{"compound": "lead metastannate (PbSnO3)", "space_group": "C2/m", "system": "(100) face, film thickness 12.5 Å", "lab value": "bulk PbSnO3 (Fd-3m): band gap 2.8 eV (powder, UV-vis diffuse reflectance)", "method": "r²SCAN", "theoretical VBM–CBM gap [eV]": 2.53}